Calculated properties

PBEsol run on Ni2CoY4KC9 (space group Pmn21, orthorhombic) finished: volume per atom = 14.0 A^3/atom
r2SCAN run on Ti3Hf3Ge2B (space group P-62m, hexagonal) finished: volume per atom = 16.5 A^3/atom
r2SCAN run on zeta-phase Ta4C3 finished: volume per atom = 12.3 A^3/atom
r2SCAN run on olivine-type SnCa2S4 finished: volume per atom = 26.8 A^3/atom
r2SCAN run on 4H-zinc sulfide finished: volume per atom = 19.6 A^3/atom; vs experimental value: volume = 19.81 Å³/atom (4-layer polytype, diffraction)
r2SCAN+rVV10 run on Hg7CdGa16O32 (space group P-43m) finished: volume per atom = 11.6 A^3/atom
r2SCAN run on iron beryllium nitride (Fe6Be2N) (space group Fm-3m, cubic) finished: volume per atom = 10.5 A^3/atom
r2SCAN+rVV10 run on Sc3Bi (space group Pm-3m) finished: volume per atom = 23.6 A^3/atom
r2SCAN run on YZr8Al3 intermetallic (space group P4/mmm, tetragonal) finished: volume per atom = 21.6 A^3/atom
r2SCAN run on Nd2PtAl3 intermetallic (space group R-3m, rhombohedral) finished: volume per atom = 20.4 A^3/atom
r2SCAN+rVV10 run on yttrium scandium telluride (YSc2Te3) (space group P63/mmc, hexagonal) finished: volume per atom = 26.6 A^3/atom
r2SCAN run on Y2Pa3C7 (space group I4/mmm) finished: volume per atom = 15.5 A^3/atom